Computed values

We ran r2SCAN meta-GGA on Zn4AuZr (P6/mmm, hexagonal) (+1.6% (11-20) biaxial strain, out-of-plane dimension fixed) and found that its N(E) within ~0.2 eV of EF is 0.395 states/eV per atom, its E_strain is 6.648 meV per atom and its mean in-plane normal stress in the tension-positive convention is 3.968 GPa.

We ran DFT (PBEsol) on In6BAs7 (R3m, rhombohedral) and found that its minimum optical phonon frequency ω_min at the Γ point (imaginary modes negative) is 24.89 cm⁻¹.

When NaK2AgO2 (I4/mmm) is calculated with HSE12s, the calculated minimum vertical band gap is 2.770 eV.

We ran r2SCAN meta-GGA on ZnScInSSe3 (P1) (remark: doubtful) and found that its hole conductivity effective mass (directional harmonic mean) is 0.928 m₀.

When Cd2SnSiBi4 (I-4, tetragonal) is calculated with SevenNet-l3i5 (machine-learned potential), the cell volume per atom is 38 Å³ per atom.

We ran HSE06 hybrid DFT on CoSi2Al6 (P-62m, hexagonal) (at the lattice parameters of CoGa2Al6) and found that its calculated bandgap energy is 0.0 eV.

We ran SevenNet-0 (machine-learned potential) on Al2Ga2P3Sb (P3m1, trigonal) and found that its cell volume per atom is 23 Å³ per atom.

We ran SevenNet-l3i5 (machine-learned potential) on AuCs2I (Fm-3m, cubic) and found that its cell volume per atom is 46 Å³ per atom.

When silver(I) sulfide (P2_12_12_1, orthorhombic) is calculated with DFT (PBEsol), the cell volume per atom is 17 Å³ per atom. In experiments on Ag2S (P21/c), the volume is 18.95 Å³/atom (diffraction).

When MgBa2F6 (I4/mmm, tetragonal) (-0.75% equibiaxial strain in (001)) is calculated with r2SCAN meta-GGA, the E_strain is 0.656 meV per atom and the mean in-plane normal stress in the tension-positive convention is -0.961 GPa.

We ran r2SCAN meta-GGA on MoTa5 (C2/m, monoclinic) (at the lattice parameters of V5Mo) (remark: without LO-TO splitting) and found that its highest optical phonon frequency at Γ is 308 cm⁻¹.

When AlGa2ScN4 (Pmm2, orthorhombic) is calculated with DFT (PBEsol), the K0 is 176 GPa.